Calculated properties

Au2Sn3 (P63/mmc)
functional: r²SCAN
average volume per atom: 24.3 Å3/atom

Cs2LiInBi2 (Ibam)
functional: r2SCAN+rVV10
average volume per atom: 38.1 Å3/atom

KCu2TcBr8 (P-1)
functional: r2SCAN+rVV10
average volume per atom: 28.7 Å3/atom

Sc5Cu2Al4 (Pbam)
functional: r²SCAN
average volume per atom: 18.2 Å3/atom

Sr3YB24 (Pmmm)
functional: r²SCAN
average volume per atom: 10.3 Å3/atom

FeAl2O4 (Imma)
functional: r2SCAN+U
average volume per atom: 9.6 Å3/atom
experimental value: FeAl2O4 (Fd-3m): volume 9.69 Å³/atom (diffraction)

Ba2CaSe3 (Fddd)
functional: r2SCAN+rVV10
average volume per atom: 32.5 Å3/atom

NiCoFeF6 (P42nm)
functional: r2SCAN+U
average volume per atom: 11.7 Å3/atom

YbB2O4Cl (P-1)
functional: r²SCAN
average volume per atom: 12.6 Å3/atom

CaIrF5 (C2/c)
functional: r²SCAN
average volume per atom: 15.1 Å3/atom

Rb4SnBr6 (R-3c)
functional: r2SCAN+rVV10
average volume per atom: 37.0 Å3/atom

U4Ru7As6 (Im-3m)
functional: r²SCAN
average volume per atom: 17.1 Å3/atom
experimental value: volume 16.85 Å³/atom (diffraction)

MgFeRh4Zn2 (P4/mmm)
functional: r²SCAN
average volume per atom: 13.6 Å3/atom

Rb3UCl7 (Cm)
functional: r2SCAN+U
average volume per atom: 34.6 Å3/atom

NaTl2NpTe4 (P2/m)
functional: r2SCAN+rVV10
average volume per atom: 33.6 Å3/atom

Ag5AlF8 (I-4)
functional: r²SCAN
average volume per atom: 16.0 Å3/atom

CHCl3 (Pnma)
functional: r2SCAN+rVV10
average volume per atom: 19.4 Å3/atom
experimental value: volume 20.42 Å³/atom (120 K, diffraction)

K3YAc2Te6 (C2/m)
functional: r2SCAN+rVV10
average volume per atom: 38.9 Å3/atom

LaYRh2In4 (Amm2)
functional: r²SCAN
average volume per atom: 22.4 Å3/atom

Fr2PtS2 (Immm)
functional: r2SCAN+rVV10
average volume per atom: 29.7 Å3/atom

BaLaCuCmO5 (Cmmm)
functional: r²SCAN
average volume per atom: 14.8 Å3/atom

CaPdAl (Imma)
functional: r²SCAN
average volume per atom: 19.3 Å3/atom

BaAg2Ga (R-3m)
functional: r²SCAN
average volume per atom: 26.6 Å3/atom

VCl2F (C2/m)
functional: r2SCAN+U+rVV10
average volume per atom: 19.4 Å3/atom